Simulation summary

When the (010) surface of SiO2 (Cc) (8.8 Å film) is calculated with LDA, the ionisation energy is 6.94 eV. Measurements on SiO2 (amorphous) find an ionisation energy of 9.4 eV.

We ran LDA on ordered AlP0.75Sb0.25 (Cm) and found that its calculated width of the largest electronic gap close to EF is 0.668 eV and its calculated electronic gap between occupied and empty levels is 0.668 eV.

We ran PBE0@PBE on Ga2AlNP2(100) (Imm2) (7.3 Å film) and found that its calculated energy gap is 1.92 eV.

We ran PBEsol on ZnCl2 (zinc chloride) (Pna21) and found that its V/N is 24.9 Å³/atom. In experiments on ZnCl2 (P21/c), the volume is 25.33 Å³/atom (diffraction).

We ran GLLB-SC on hexagonal tungsten(VI) oxide (P6/mmm) and found that its calculated energy gap is 2.16 eV. In experiments on WO3 (hexagonal, P6/mmm), the optical gap is 3.17 eV (nanostructure, hydrothermal nanosheet film grown with 20% ethanol, UV-Vis Tauc plot).

When Nb2V2CN3 (Cm) is calculated with PBE, the formation energy per atom is -0.87 eV per atom.

We ran MS2 on a sheet of P and found that its electron affinity is 4.15 eV.

When Ti3Cr2MoN6 (P-6) is calculated with PET-OMat-S (machine-learned potential), the bulk elastic modulus is 248 GPa.

We ran PBEsol on PbI2 (lead(II) iodide) (P42/mnm) and found that its calculated energy gap is 1.87 eV. In experiments on PbI2 (hexagonal, P-3m1), the band gap is 2.57 eV.

We ran PET-MAD-S 1.6 (machine-learned potential) on ordered ZrSi0.5Ge0.5(100) (Pmn21) (5.7 Å film) and found that its surface energy σ is 1.77 J m-2.

We ran LAK on O_C in Nb2CP MAX phase (1 in 8) (remark: doubtful: it includes the strain energy of another functional's geometry) and found that its substitution energy is -1.30 eV.

We ran PBEsol on PtAl4 (I4/m) and found that its lattice parameter along the a axis is 6.202 Å, its lattice constant c is 3.957 Å, its crystallographic density Dx is 6.611 g/cm3, its mean NN distance is 2.731 Å and its shortest interatomic contact is 2.731 Å.

We ran r²SCAN+SOC on Zr2Rh(101) (I4/mcm) (4.2 Å film) and found that its workfunction is 3.61 eV.

We ran PBE+D3(BJ) on a two-dimensional (2D) nanosheet of NbSTe (R3m) (3 layers) (remark: doubtful) and found that its workfunction is 4.90 eV.

We ran PBEsol on the (11-20) surface of Co2Cu (P-3m1) (6.2 Å film) and found that its surface energy σ is 2.55 J m-2.

We ran MS2 on a two-dimensional (2D) nanosheet of MoSeTe (P63mc) (2 layers) (remark: doubtful) and found that its ionisation energy is 5.68 eV.

When ZrPbH3 (Cmcm) is calculated with PBEsol (remark: doubtful: it includes the strain energy of another functional's geometry), the formation energy per atom is -0.17 eV per atom.

When Ge_Sb (next to 1 B and 3 Ga) in GaBSb2 (R3m) (25% Ge) is calculated with r2SCAN, the lattice parameter along the a axis is 3.883 Å, the lattice constant c is 19.98 Å, the mean distance between the dopant and its 4 nearest neighbours is 2.355 Å and the ΔV/V (per-atom volumes) is -6.951 %.

We ran WC on a neutral Si-on-Ti antisite in TiSiO4 (F-43m) (24-atom cell, from the pure elements) (remark: doubtful: it includes the strain energy of another functional's geometry) and found that its defect formation enthalpy ΔHf is 1.22 eV.

When TiOsP (P31m) is calculated with PBEsol, the electronic DOS in a window of about ±0.4 eV centered on the Fermi energy is 0.618 states/eV per atom.

When Ta3NbC2N2 (I4/mmm) is calculated with r2SCAN, the crystallographic density Dx is 13.11 g/cm3, the mean NN distance is 2.210 Å, the lattice parameter along the a axis is 4.431 Å, the lattice constant c is 8.873 Å, the average distance d_avg from Nb to the 6 nearest atoms is 2.222 Å and the average distance d_avg from Ta to the 6 nearest atoms is 2.215 Å.

We ran r2SCAN on Ta5NbC3N3 (Amm2) and found that its V/N is 11.8 Å³/atom.

We ran PBEsol on In5AlSb6 (Pm) (remark: doubtful: it includes the strain energy of another functional's geometry) and found that its formation energy per atom is -0.08 eV per atom.

When InGaPSb(11-20) (R3m) (6.3 Å film) is calculated with PBEsol, the ionisation energy is 4.90 eV.